| Formula | Space group | System | Method | Remark | Result | observed |
|---|---|---|---|---|---|---|
| γ-tin(II) fluoride | No. 92 | - | LAK | - | volume 18 Å^3/atom | SnF2 (P212121): volume = 18.11 Å³/atom (diffraction) |
| La$_2$WS$_6$ | No. 148 | at 3 gigapascals | rSCAN | doubtful | density of states within about 0.2 eV of the Fermi energy 0.138 states/eV per atom | - |
| ZrRu$_2$Nb$_2$N$_5$ | No. 44 | - | PBE | - | ΔH$_f$ -0.5 eV per atom | - |
| Sr$_3$Zr$_3$Co$_2$Ni$_2$ | No. 8 | +0.5% equibiaxial strain in (100) | PBEsol | - | a-axis lattice constant 14.26 Å; lattice constant b 3.620 Å; cell length c 9.974 Å; crystal density 5.575 g/cc; mean distance to the closest neighbouring atom 2.578 Å; shortest Sr nearest-neighbour distance 2.922 Å | - |
| Sc$_2$Al$_3$B$_3$N$_8$ | No. 6 | - | r2SCAN | - | calculated E$_g$ 2.5 eV | - |
| Hg2Zn5S6Te | R3m | -2% biaxial strain in the (0001) plane | Stillinger-Weber (force field) | - | energy difference ΔE with respect to the unstrained lattice 9.938 meV atom⁻¹; mean in-plane stress (negative in compression) -3.518 GPa | - |
| Sn2GeSi2 | R3m | -2% biaxial strain in the (0001) plane | LAK | doubtful: so small a gap may close between the k-points | calculated E$_g$ 0.1 eV | - |
| Cd$_2$Mg$_2$S$_3$Te | No. 47 | at 8 gigapascals | PBEsol | - | density of states within about 0.2 eV of the Fermi energy 0.078 states/eV per atom | - |
| ordered In$_{0.5}$Ga$_{0.5}$S | No. 160 | - | PBE+D3(BJ) | - | volume 24 Å^3/atom | - |
| Cu$_2$InScO$_4$ | No. 164 | - | SevenNet-l3i5 (machine-learned potential) | - | bulk modulus B$_0$ 126 GPa | - |
| diamond-cubic Ge | Fd-3m | - | PBE | - | volume 24 Å^3/atom | volume = 22.64 Å³/atom (298 K, diffraction) |
| IrAgCuIn | No. 47 | -0.75% equibiaxial strain in (001) | PBEsol | doubtful | mean in-plane stress (negative in compression) -1.863 GPa | - |
| InFeNP | Pmm2 | +3% biaxial strain in the (001) plane | WC | - | density of states within about 0.2 eV of the Fermi energy 0.626 states/eV per atom; mean Fermi velocity ⟨v$_F$⟩ 3.387 10⁵ m/s | - |
| K2Te | Fm-3m | +5.4% shear strain between [001] and [110] | PBE | - | calculated min. direct gap 2.121 eV | - |
| Zr$_2$NbCN$_2$ | No. 6 | - | PBEsol | - | crystal density 6.976 g/cc; mean distance to the closest neighbouring atom 2.177 Å; a-axis lattice constant 5.244 Å; lattice constant b 2.993 Å; cell length c 5.408 Å; β angle of the conventional unit cell 117.8 ° | - |
| MgZn4O5 | I-4m2 | - | PBE | - | electron effective mass 0.19 m_e | - |
| CuAl$_2$ (copper dialuminide) | No. 139 | - | PBEsol | - | volume 14 Å^3/atom | CuAl2 (I4/mcm): volume = 14.96 Å³/atom (diffraction) |
| Mn2Fe3Ni7 | Fmmm | -1% biaxial strain in the (001) plane | MEAM (force field) | - | volume 11 Å^3/atom | - |
| ordered ZnS$_{0.2}$Te$_{0.8}$ | No. 160 | -1.2% equibiaxial strain in (0001) | PBEsol | - | orientationally averaged effective hole mass (harmonic average) 0.191 m_e; energy difference ΔE with respect to the unstrained lattice 2.781 meV atom⁻¹; mean in-plane stress (negative in compression) -1.344 GPa | - |
| PbSnSe2 | P4/mmm | - | PET-OMat-S (machine-learned potential) | - | bulk modulus B$_0$ 47 GPa | - |
| W2MoSi6 | Fmmm | +1.6% uniaxial strain along [010], other dimensions held | PET-OMAD-S (machine-learned potential) | - | energy difference ΔE with respect to the unstrained lattice 5.185 meV atom⁻¹; uniaxial stress (+ tensile, − compressive) 7.580 GPa | - |
| MoSeTe | - | nanosheet | PET-OMat-S (machine-learned potential) | - | ΔH$_f$ -0.4 eV per atom | - |
| GdCuSn | No. 186 | uniaxial [1$\bar{1}$00] strain of +2% | PBE | - | a-axis lattice constant 4.636 Å; cell length c 7.351 Å; crystal density 8.347 g/cc; mean distance to the closest neighbouring atom 2.805 Å; shortest Cu nearest-neighbour distance 2.722 Å; longest Cu bond length in the first coordination shell 3.041 Å | unstrained GdCuSn (P63mc): a = 4.533, c = 7.373 Å (polycrystal, 295 K, powder X-ray diffraction) |
| InGaAlAs3 | Pmm2 | - | PBEsol | - | ΔH$_f$ -0.3 eV per atom | - |